{"compound": "h-BN", "space_group": "P63/mmc", "system": "holes", "method": "HSE06 with spin–orbit coupling", "thermoelectric power (TEP) at 900 K with doping of 1e+18 per cubic centimetre [μV/K]": 800, "thermoelectric power (TEP) at 900 K with doping of 1e+19 per cubic centimetre [μV/K]": 601, "thermoelectric power (TEP) at 900 K with doping of 1e+20 per cubic centimetre [μV/K]": 403, "thermoelectric power (TEP) at 900 K with doping of 1e+21 per cubic centimetre [μV/K]": 205}
{"compound": "Ba3V2O8", "space_group": "R-3m", "system": "electrons", "method": "HSE06 with spin–orbit coupling", "thermoelectric power (TEP) at 600 K with doping of 1e+18 per cubic centimetre [μV/K]": -749, "thermoelectric power (TEP) at 600 K with doping of 1e+19 per cubic centimetre [μV/K]": -550, "thermoelectric power (TEP) at 600 K with doping of 1e+20 per cubic centimetre [μV/K]": -352, "thermoelectric power (TEP) at 600 K with doping of 1e+21 per cubic centimetre [μV/K]": -158}
{"compound": "BaZrGe3O9", "space_group": "P-6c2, no. 188", "method": "r2SCAN", "largest longitudinal piezoelectric stress constant [C/m²]": 0.05, "longitudinal d_max [pC/N]": 0.6, "maximum shear piezoelectric coefficient d [pC/N]": 1.3, "hydrostatic d coefficient magnitude [pC/N]": 0.0, "piezoelectric voltage constant g_33 maximized over crystal orientation [mV m/N]": 7.4, "largest electromechanical coupling k_t² [%]": 0.0}
{"compound": "AgCuIn2Te2Se2", "space_group": "C2, no. 5", "system": "p-type carriers", "method": "HSE06 with spin–orbit coupling", "highest power factor normalised by the relaxation time at 300 K with a Seebeck coefficient of magnitude no less than 100 microvolts per K [×10¹⁰ W/(m K² s)]": 4.6, "highest power factor normalised by the relaxation time at 600 K with a Seebeck coefficient of magnitude no less than 100 microvolts per K [×10¹⁰ W/(m K² s)]": 18}
{"compound": "HfZrON2", "space_group": "I4mm, no. 107", "method": "HSE06", "high-frequency dielectric constant ε_∞": 4.73, "index of refraction": 2.18, "double refraction": 0.330, "R (below E_g)": 0.137, "electronic polarizability [Å³ per formula unit]": 11.6}
{"compound": "nickel hafnium sulfide (NiHf2S4)", "space_group": "Cm, no. 8", "system": "T/K = 600", "method": "r2SCAN", "phonon frequency below which 50% of the heat is carried [1/cm]": 43, "phonon frequency below which 90% of the heat is carried [1/cm]": 97}
{"compound": "potassium zinc beryllium fluoride (KZnBe3F9)", "space_group": "P-6c2, no. 188", "method": "r2SCAN", "largest component of the Pockels tensor [pm/V]": 0.41, "maximum electro-optic figure of merit n³r [pm/V]": 1.03, "maximum electro-optic figure of merit n³r/ε (ε along the field) [pm/V]": 0.24}
{"compound": "19H-SiC", "space_group": "P3m1", "method": "HSE06", "high-frequency dielectric constant ε_∞": 6.46, "index of refraction": 2.54, "double refraction": 0.042, "R (below E_g)": 0.189, "electronic polarizability [Å³ per formula unit]": 3.18, "experiment": "SiC (F-43m): electronic permittivity = 6.52; SiC (hexagonal (synthetic moissanite), P63mc): size of the birefringence = 0.043 (single crystal, at 589 nm); SiC (phase not stated): refractive index = 2.57 (at 2000 nm, 298 K)"}
{"compound": "IrP2", "space_group": "P21/c", "system": "holes", "method": "HSE06 with spin–orbit coupling", "thermoelectric power (TEP) at 900 K with doping of 1e+18 per cubic centimetre [μV/K]": 672, "thermoelectric power (TEP) at 900 K with doping of 1e+19 per cubic centimetre [μV/K]": 480, "thermoelectric power (TEP) at 900 K with doping of 1e+20 per cubic centimetre [μV/K]": 291, "thermoelectric power (TEP) at 900 K with doping of 1e+21 per cubic centimetre [μV/K]": 130}
{"compound": "strontium zinc oxide (SrZn2O3)", "space_group": "Immm, no. 71", "system": "electron carriers", "method": "HSE06 with spin–orbit coupling", "thermoelectric power (TEP) at 300 K with doping of 1e+18 per cubic centimetre [μV/K]": -342, "thermoelectric power (TEP) at 300 K with doping of 1e+19 per cubic centimetre [μV/K]": -159, "thermoelectric power (TEP) at 300 K with doping of 1e+20 per cubic centimetre [μV/K]": -44}
{"compound": "barium aluminum silicide (Ba3Al2Si2)", "space_group": "Immm, no. 71", "method": "r2SCAN", "mean on-site force constant Φ_ii of Ba [N/m]": 51, "mean on-site force constant Φ_ii of Al [N/m]": 96, "mean on-site force constant Φ_ii of Si [N/m]": 76}
{"compound": "intermetallic YAgSn", "space_group": "P6_3mc, no. 186", "method": "PBEsol with spin–orbit coupling", "intrinsic resistivity at 300 K [μΩ cm]": 28.0}